First-principles data

Tl₂Au₂SnS₄ in #72 | PBE | directionally averaged hole effective mass (harmonic mean) 1.484 m0
HfTa₂C₂Si in #156, applied [0001]–[11̄00] shear of +3% | PBE | electronic DOS in a window of about ±0.2 eV centered on the Fermi energy 0.414 states/eV per atom | E_strain 2.520 meV per atom | stress in shear 2.594 GPa
Cs₃RbF₄ in #65, +1.5% strain along [100], no Poisson relaxation | PBE0@PBE | calculated lowest direct bandgap 7.937 eV
Sc₂Au₂Sn in #127, same cell size and shape as Sc₂Ni₂Sn | PBE | nearest-neighbor distance averaged over all atoms 2.665 Å | mean distance d_avg of the 9 nearest atoms from the Au site 2.718 Å
Eu₄PrB₃O₁₀ in #8 | PBE+U | formation energy per atom -3.28 eV per atom
yttrium monotelluride in #216 | r2SCAN | formation energy per atom -1.11 eV per atom
Fe₃Co₂ in #12, +2% isotropic strain within the (010) plane | PBE | electronic DOS in a window of about ±0.2 eV centered on the Fermi energy 0.650 states/eV per atom | spin polarization P close to the Fermi level -54.65 % | largest on-site spin moment 2.642 Bohr magnetons | half-trace of the in-plane stress tensor (compression negative) 5.080 GPa
Ge2Sb2Te5 in Cm, +2% biaxial strain in the (001) plane | SevenNet-l3i5 (machine-learned potential) | E_strain 5.404 meV per atom | half-trace of the in-plane stress tensor (compression negative) 1.306 GPa
In6AlP7 in I-4m2, +3% biaxial strain in the (001) plane | LDA | effective mass of electrons 0.07 m0
HfTi₃N₄ in #123, -1% isotropic strain within the (001) plane | PBE | cell length a 3.044 Å | lattice parameter c 8.696 Å | volumetric mass density 7.790 g/cm3 | nearest-neighbor distance averaged over all atoms 2.107 Å | minimum first-shell distance around Hf 2.153 Å | first-shell Hf bond distance (max.) 2.217 Å
ScAsSe₂Te, sheet | HSE06+D3(BJ) | calculated lowest direct bandgap 0.615 eV
SrHf₅ in #10, +2.25% strain along [010], no Poisson relaxation | PET-OMAD-S (machine-learned potential) | E_strain 4.407 meV per atom | longitudinal stress in uniaxial tension (+) or compression (−) 2.591 GPa
TaCr₄CN₄ in #156 | MACE-MPA-0 (machine-learned potential) | G_Hill 119.8 GPa | E_VRH 311.7 GPa | elastic constant C11 398.5 GPa | elastic constant C12 152.2 GPa | elastic constant C13 177.3 GPa | elastic constant C33 572.4 GPa
Ta₃NbSe₁₀ in #99 | PBE | average volume per atom 40.0 Å3/atom
NaScZr2O6 in P4/mmm | PBE (remark: doubtful: it includes the strain energy of another functional's geometry) | formation energy per atom -2.90 eV per atom
CrFeRh₂ in #139 | SevenNet-0 (machine-learned potential) | formation energy per atom -0.08 eV per atom
VWSSe₃ in #156, +3% isotropic strain within the (0001) plane | optB86b-vdW | electronic DOS in a window of about ±0.2 eV centered on the Fermi energy 0.244 states/eV per atom | spin polarization P close to the Fermi level -44.53 % | largest on-site spin moment 0.870 Bohr magnetons
Zn4ZrN2As2 in P4/mmm | PBEsol | calculated band gap 0.00 eV
NbSSe, sheet, biaxially strained in plane by +3% | GFN1-xTB (tight binding) (remark: without LO-TO splitting) | ω_max(Γ) 298 cm^-1
Si₄GeC₃ in #215 | r2SCAN (remark: without LO-TO splitting) | ω_max(Γ) 665 cm^-1
Li₂HgPb in #194 | PBE (remark: doubtful) | electronic DOS in a window of about ±0.2 eV centered on the Fermi energy 0.167 states/eV per atom
Nb3VO8 in Cmmm, -3% uniaxial strain along [010], other dimensions held | r2SCAN (remark: not the ground state) | nearest-neighbor distance averaged over all atoms 1.970 Å | minimum first-shell distance around O 1.913 Å | first-shell O bond distance (max.) 2.065 Å
Be₃Al in #187 | r2SCAN (remark: doubtful: it relaxed to a cell whose proportions differ from the given one's by over 8%) | average volume per atom 10.7 Å3/atom
silicon(IV) oxide in #198 | LDA | calculated lowest direct bandgap 6.022 eV; vs observed: SiO2 (P42/mnm): optical gap = 8.75 eV (single crystal, 290 K, optical absorption threshold)